DFT results

Q: What does hybrid DFT (HSE06) give for the Mn_Cu defect in GaCuTi4N2 (P-6m2) (1 in 4)?
A: The mean density of states in a window of roughly ±0.4 eV centred on EF is 0.346 states/eV per atom, the spin polarization near EF is -0.40 %, the net spin magnetization integrated over the cell is 3.693 μB and the maximum site-projected spin moment is 4.356 μB.

Task: estimate the DFT (r2SCAN) result for the Vac_Ba× defect in Al3Ga4MgBa2 (P-4m2) (30-atom cell).
Answer: average nearest-neighbor outward relaxation at the defect site -0.050 Å and displacement d_max of the most displaced host atom 0.101 Å

Q: What does hybrid DFT (HSE06) give for the Vac_N× defect (site 3 of 4) in W3TaN4 (Pmm2) (32-atom cell, from the pure elements) (remark: doubtful: it includes the strain energy of another functional's geometry)?
A: The formation energy is 0.97 eV.

Q: What does OFR2 give for the Sb_Pd× defect in Sn4Pd2Sb (R-3m) (28-atom cell)?
A: The mean density of states in a window of roughly ±0.4 eV centred on EF is 0.430 states/eV per atom.

Task: estimate the DFT (r2SCAN) result for the Cl_Se defect in AlAgGeSe4 (I-4) (1 in 20).
Answer: substitution energy E_sub -0.09 eV

Q: What does DFT (r2SCAN) give for Pb2SiGeO6 (Fm-3m)?
A: The bulk modulus B0 is 209 GPa.

Q: What does DFT (r2SCAN) give for Ti8C4N3O (R-3m)?
A: The lattice parameter a is 6.045 Å and the c-axis lattice parameter is 14.91 Å.

Q: What does hybrid DFT (HSE06) give for a neutral Fe vacancy (8-fold site) in FeCoAl (P3m1) (36-atom cell) (remark: doubtful)?
A: The net spin magnetization integrated over the cell is 46.03 μB.

Task: estimate the DFT (r2SCAN) result for WTa2(0001) surface (P-3m1) (8.5 Å film).
Answer: E_vac − EF 3.81 eV

Q: What does HSE12s give for NiCo4(010) surface (Immm) (7.0 Å film) (remark: doubtful: the cells may be in different spin or electronic states, so their differences needn't come from the stated change)?
A: The E_vac − EF is 3.88 eV.

Q: What does DFT-PBEsol give for AlV4MgC2 (P-6m2)?
A: The elastic tensor component C33 is 265.4 GPa, the elastic tensor component C44 is 97.03 GPa, the ν_VRH is 0.205, the vL (polycrystal) is 7.874 km s⁻¹, the polycrystalline transverse sound velocity is 4.794 km s⁻¹ and the Debye temperature (elastic) is 682.2 K.

Task: estimate the r2SCAN-L result for the Mo_Ge defect (6-fold site) in Ge3N4 (I4_1/amd) (1 in 12) (remark: doubtful: it includes the strain energy of another functional's geometry).
Answer: substitution energy E_sub 0.59 eV

Q: What does r2SCAN+D3(BJ) give for AlInBSb3 (Imm2)?
A: The formation enthalpy is 0.16 eV/atom.

Task: estimate the r2SCAN+SOC result for the (110) surface of CaYPt2 (Fm-3m) (12.1 Å film) (remark: doubtful).
Answer: mean density of states in a window of roughly ±0.2 eV centred on EF 0.498 states/eV per atom

Q: What does optB88-vdW give for Pt2Hf2Sc (P4/mbm)?
A: The mean density of states in a window of roughly ±0.4 eV centred on EF is 0.941 states/eV per atom.

Task: estimate the DFT-PBEsol result for Nb2Ta3Hf2C7 (I4mm).
Answer: bulk modulus B0 309 GPa

Task: estimate the PET-OMAD-S (machine-learned potential) result for Ba2AuSe (Cmcm).
Answer: lowest zone-center optical phonon frequency (negative if imaginary) 22.41 1/cm

Q: What does HSE12 give for AlGa2Ni3(110) surface (P4/mmm) (6.1 Å film)?
A: The mean density of states in a window of roughly ±0.2 eV centred on EF is 0.377 states/eV per atom.

Measurements on undoped SnPbO3 (Fd-3m) find a band gap of 2.8 eV (powder, UV-vis diffuse reflectance).
Task: estimate the DFT (LDA) result for the N_O defect (site 1 of 3) in SnPbO3 (C2/c) (1 in 24).
Answer: calculated widest band gap in the vicinity of the Fermi level 0.651 eV and calculated electronic gap between occupied and empty levels 0.000 eV

Experiment gives Y2SrO4 (Pnma) a volume of 14.58 Å³/atom (diffraction).
Task: estimate the hybrid DFT (HSE06) result for Y2SrO4 (Fd-3m).
Answer: cell volume per atom 16.6 A^3/atom

Task: estimate the DFT (r2SCAN) result for CuNi3 (C2/m).
Answer: calculated band gap 0.00 eV

Q: What does revM06 give for SnZnAgCuS4 (P2_1) (remark: doubtful: it includes the strain energy of another functional's geometry)?
A: The mixing energy relative to Cu2ZnSnS4 and Ag2ZnSnS4 in the Pmc21 structure is 3.345 meV/atom.

Task: estimate the DFT (r2SCAN) result for N substituting for O (next to 2 Bi and 2 In) in In2BiO5 (C2/c) (1 in 20).
Answer: substitution energy E_sub 3.32 eV

Q: What does HISS give for AgPtMn2 (F222)?
A: The calculated band gap is 0.00 eV.

Q: What does SevenNet-l3i5 (machine-learned potential) give for Zn5CdMg2O8 (Pm)?
A: The Hill-averaged shear modulus GH is 36.29 GPa, the VRH Young's modulus is 99.03 GPa, the highest zone-center phonon frequency of the computed cell is 575.7 1/cm, the mixing energy relative to Mg3Zn5O8 and Cd3Zn5O8 in the Pm structure is 1.437 meV/atom, the ν_VRH is 0.365 and the vL (polycrystal) is 5.859 km s⁻¹.

Q: What does DFT (r2SCAN) give for Cu3YLa2O6(110) surface (C2/m) (10.8 Å film) (remark: doubtful: it includes the strain energy of another functional's geometry)?
A: The surface energy σ is 0.80 J m⁻².

Q: What does r2SCAN+rVV10+SOC give for Nb3SiN(110) surface (Cmcm) (9.4 Å film) (remark: doubtful: it includes the strain energy of another functional's geometry)?
A: The surface energy σ is 2.74 J m⁻².

Task: estimate the DFT-PBEsol result for Ga8Pt6Si (R-3).
Answer: formation enthalpy -0.60 eV/atom

Q: What does MACE-MPA-0 (machine-learned potential) give for Li4OCl2 (I4/mmm)?
A: The cell volume per atom is 13.8 A^3/atom.

Q: What does OFR2 give for FeCo2F6 (P-31m)?
A: The maximum site-projected spin moment is 3.728 μB.

Experiment gives AlNi3 (Pm-3m) a shear modulus of 77 GPa (γ', polycrystalline average), a Young's modulus of 200 GPa, a C11 of 224.3 GPa (cubic, single crystal) and a C12 of 148.6 GPa (cubic L12, single crystal).
Q: What does DFT-PBEsol give for L12 AlNi3?
A: The mean density of states in a window of roughly ±0.4 eV centred on EF is 0.950 states/eV per atom, the spin polarization near EF is -24.61 %, the Hill-averaged shear modulus GH is 95.94 GPa, the VRH Young's modulus is 248.8 GPa, the elastic tensor component C11 is 271.8 GPa and the elastic tensor component C12 is 170.0 GPa.

Q: What does DFT-PBEsol give for NiPdPtFe (I-4m2)?
A: The lowest zone-center optical phonon frequency (negative if imaginary) is 121.5 1/cm.